CaGa4O7 [C2/c], under uniaxial strain of +0.5% in the [010] direction by GFN1-xTB (tight binding) → volume 13 Å³ per atom [expt.: unstrained CaGa4O7 (C2/c): volume 13.36 Å³/atom (diffraction)]
UNi4Zn [F-43m], +0.8% equibiaxial strain in (001) by DFT-r2SCAN → volume 13 Å³ per atom
Sr2La2CuW2O12 [R-3m] by PET-OMat-S (machine-learned potential) → volume 13 Å³ per atom
MoAl5 [R-3c] by DFT-r2SCAN → volume 15 Å³ per atom [expt.: volume 15.47 Å³/atom (diffraction)]
Ge7Si [P-4m2], -1.6% equibiaxial strain in (001) by DFT-PBEsol → volume 22 Å³ per atom
CaYPTe [R3m] by DFT-HSE06 → volume 27 Å³ per atom
Mn3Sn [P6_3/mmc] by PET-OMat-S (machine-learned potential) → volume 13 Å³ per atom
zirconium triselenide (ZrSe3) [P2_1/m], +3% equibiaxial strain in (001) by GFN1-xTB (tight binding) → volume 23 Å³ per atom [expt.: unstrained ZrSe3 (P21/m): volume 23.74 Å³/atom (diffraction)]
Sc3YN2 [P6_3/mmc] by PET-OMat-S (machine-learned potential) → volume 17 Å³ per atom
Mg3Ag2P2S [P4/mmm], at p = 12 GPa by DFT-PBEsol → volume 16 Å³ per atom
CuNbO3 [P2_1/c], +1.6% equibiaxial strain in (100) by MACE-MPA-0 (machine-learned potential) → volume 12 Å³ per atom [expt.: unstrained CuNbO3 (C2/m): volume 13.54 Å³/atom (diffraction)]
corundum-type Mg4Nb2O9 by DFT-HSE06 → volume 11 Å³ per atom [expt.: volume 10.79 Å³/atom (diffraction)]